| Compound | Space group | Case | experimental value | Method | Remark | Result |
|---|---|---|---|---|---|---|
| tetragonal Na4SnSe4 (sodium tin selenide) | P-421c, No. 114 | (101) slab, d_slab = 10.8 Å | bulk Na4SnSe4 (tetragonal): band gap 2.17 eV (single crystal) | DFT (PBEsol) | - | calculated band gap 1.73 eV |
| tetragonal magnesium telluride(100) surface | P42/mnm, No. 136 | d_slab = 7.8 Å | - | HSE06 hybrid DFT | - | surface energy 0.08 J/m² |
| Pt3Au | P4/mmm | (110) surface, 5.9 Å film | - | r2SCAN meta-GGA | - | mean distance to the nearest neighbour 2.754 Å; distance between the film's outermost nuclei 4.311 Å; shortest distance between two atoms 2.708 Å |
| triclinic La4Se3S5 | P1, No. 1 | - | - | MS1 | - | electron effective mass 0.43 electron masses |
| tetragonal Sn2Ge3 (tin germanide) | I41, No. 80 | neutral germanium-on-tin antisite (Ge_Sn), 30-atom cell, Sn-rich growth conditions | - | PET-MAD-S 1.6 (machine-learned potential) | - | formation energy -0.09 eV |
| monoclinic Cu2CdGeSe3Te | Cm, No. 8 | bismuth substituting for tellurium (Bi_Te), 1-in-4 replacement | - | DFT-LDA | doubtful: it includes the strain energy of another functional's geometry | substitution energy 1.19 eV |
| IrSi | P21/c | (010) surface, 6.8 Å film | IrSi (Pnma): work function 5.08 eV (photoemission in UHV) | HISS | - | work function 4.91 eV |
| ScZrNi2 | Fm-3m | neutral Zr-on-Ni antisite, 32-atom cell | - | WC | - | density of states within about 0.4 eV of the Fermi level 1.004 states/eV per atom |